{"formula": "MoSnPb", "sg": "Ima2", "xc": "PET-OMat-S (machine-learned potential)", "volume [Å^3/atom]": 22.2}
{"formula": "wurtzite ZnTe", "sg": "P63mc", "case": "-1.2% biaxial strain in the (0001) plane", "xc": "GW (G₀W₀@r2SCAN)", "calculated E_g [eV]": 2.50, "experiment": "ZnTe (P63mc): band gap = 2.3 eV (nanostructure, micro-photoluminescence of single nanowires at room temperature)"}
{"formula": "MgCaO2", "sg": "R-3m", "case": "under biaxial strain of -0.8% in the (0001) plane", "xc": "DFT (LDA)", "calculated E_g [eV]": 4.29}
{"formula": "Mg2Sc6NO", "sg": "Fm-3m", "xc": "AM05", "ΔE_f [eV atom⁻¹]": -1.15}
{"formula": "BaCuSbSe3", "sg": "P2_1/m", "xc": "DFT (r2SCAN)", "minimum optical phonon frequency ω_min at the Γ point (imaginary modes negative) [cm-1]": 29.46}
{"formula": "ordered AlTe0.5Se0.5", "sg": "R3m", "xc": "r2SCAN+rVV10", "remark": "doubtful", "CBM effective mass [m0]": 0.43}
{"formula": "ordered Cd0.75Hg0.25Pt", "sg": "I4/mmm", "case": "in the Cd3Pt4Zn lattice", "xc": "DFT (r2SCAN)", "minimum optical phonon frequency ω_min at the Γ point (imaginary modes negative) [cm-1]": 78.66}
{"formula": "Ge3S2SeTe3", "sg": "R3", "xc": "mBEEF", "density of states within about 0.2 eV of the Fermi energy [states/eV per atom]": 0.462}